Calculated properties

Formula & Space group & Case & Theory & Remark & Result & expt. \\
\hline
Ti$_3$NbSi$_8$ & Cm & - & r2SCAN & - & density of states within about 0.4 eV of the Fermi level 0.311 states/eV per atom & - \\
TaVN & P4/nmm & - & PBEsol & - & density 11.97 g/cm³; mean distance to the nearest neighbour 2.102 Å; lattice constant a 3.047 Å; lattice constant c 7.348 Å; mean distance from the V site to its first shell of neighbours 2.067 Å & - \\
VHfCN & P4/mmm & - & revPBE & doubtful: it includes the strain energy of another functional's geometry & energy of formation -0.77 eV/atom & - \\
Zn$_2$SSe & P$\bar{4}$m2 & under biaxial strain of +1.5% in the (001) plane & PBE & - & volume 22.1 Å³/atom & - \\
Zr$_2$Fe$_3$Al & P6$_3$/mmc & - & PBE & - & largest spin moment on one atom 1.560 μB & - \\
body-centered cubic vanadium & - & - & revPBE & - & density of states within about 0.2 eV of the Fermi level 1.834 states/eV per atom; mean Fermi velocity 3.782 10⁵ m/s; Drude plasma energy (mean over directions) 7.822 eV; resistivity times mean free path, ρλ (mean over directions) 3.602 10⁻¹⁶ Ω m² & plasma energy = 5.29 eV (from infrared Drude fit, optical) \\
In$_3$GaSb$_3$As & Amm2 & - & PET-OMAD-S (machine-learned potential) & - & lowest optical phonon at the zone centre (negative if imaginary) 27.76 cm⁻¹ & - \\
Pb$_4$Ge$_5$C & R3m & - & r2SCAN & doubtful: it includes the strain energy of another functional's geometry & energy of formation 0.60 eV/atom & - \\
CaSiO3 & Pm-3m & on the lattice of PbSiO3 & PBEsol & - & Poisson's ratio (Hill average) 0.185; longitudinal speed of sound in a polycrystal 8.794 km/s; transverse speed of sound in a polycrystal 5.468 km/s; elastic Debye temperature 826.4 K & unstrained CaSiO3 (wollastonite, P-1): longitudinal speed of sound = 7.48 km/s, transverse speed of sound = 4.26 km/s, Debye temperature = 594 K (from elastic constants) \\
Ba$_3$SrZr$_2$O$_8$ & Amm2 & - & PBE & doubtful & hole mass (harmonic mean over directions) 1.533 m_e & - \\
V$_2$WMoS$_8$ & P$\bar{6}$m2 & under biaxial strain of -2% in the (0001) plane & PBE+D3(BJ) & - & lattice constant a 3.082 Å; lattice constant c 23.83 Å; density 5.405 g/cm³; mean distance to the nearest neighbour 2.357 Å; shortest distance from W to its first shell of neighbours 2.393 Å; longest distance from W to its first shell of neighbours 2.393 Å & - \\
ZrTaC$_2$ & R$\bar{3}$m & +2% uniaxial deformation along [0001], cell otherwise fixed & MACE-MPA-0 (machine-learned potential) & - & energy relative to the unstrained cell 8.838 meV/atom; uniaxial stress, positive in tension 11.49 GPa & - \\
Ca$_3$MgCrO$_6$ & C2/c & - & PBE+U & - & net moment 0.18 μB/atom & - \\
Ga$_4$P$_3$As & Amm2 & - & PBE & - & hole mass (harmonic mean over directions) 0.212 m_e & - \\
ZnSnO$_3$ (zinc metastannate) & C2/m & under 3 GPa & PBE & - & longest distance from Sn to its first shell of neighbours 2.212 Å; change in volume -2.428 % & - \\
C15 HfCo2 & Fd-3m & - & r2SCAN & - & largest spin moment on one atom 1.294 μB & - \\
KNbO$_3$ (potassium niobate) & P4mm & +2.25% (001) biaxial strain, out-of-plane dimension fixed & HSE06@PBE & - & calculated smallest direct gap 4.113 eV & - \\
L12 PdCu$_3$ & - & - & EAM (force field) & - & shear modulus (Hill average) 31.62 GPa; Young's modulus (Hill average) 87.39 GPa; elastic constant C11 140.6 GPa; elastic constant C12 114.7 GPa; elastic constant C44 56.52 GPa; Poisson's ratio (Hill average) 0.382 & - \\
TiPtSiGe & Pmn2$_1$ & uniaxial strain ε = +2% along [100] & PBE & - & volume 16.2 Å³/atom & - \\
Cu$_2$ScGaO$_4$ & P$\bar{3}$m1 & - & PBEsol & - & mean electron mass 0.47 m_e & - \\
zircon-type yttrium phosphate & - & - & r2SCAN & - & volume 12.0 Å³/atom & volume = 11.94 Å³/atom (diffraction) \\
PbSnI$_6$ & R3 & uniaxial strain ε = -0.8% along [11$\bar{2}$0] & r²SCAN+D3(BJ) & - & lattice constant a 7.632 Å; lattice constant c 20.18 Å; density 5.352 g/cm³; mean distance to the nearest neighbour 2.930 Å; shortest distance from I to its first shell of neighbours 2.885 Å; longest distance from I to its first shell of neighbours 3.244 Å & - \\
SrC2N2S2 & C2/c & -3% biaxial strain in the (001) plane, other dimensions held & r2SCAN & - & hole mass (harmonic mean over directions) 1.639 m_e; energy relative to the unstrained cell 9.646 meV/atom; mean in-plane stress, positive in tension -2.668 GPa & - \\
Ba$_2$TiPbO$_6$ & Amm2 & uniaxial strain ε = -4.5% along [100] & HSE06 & - & calculated smallest direct gap 2.999 eV & - \\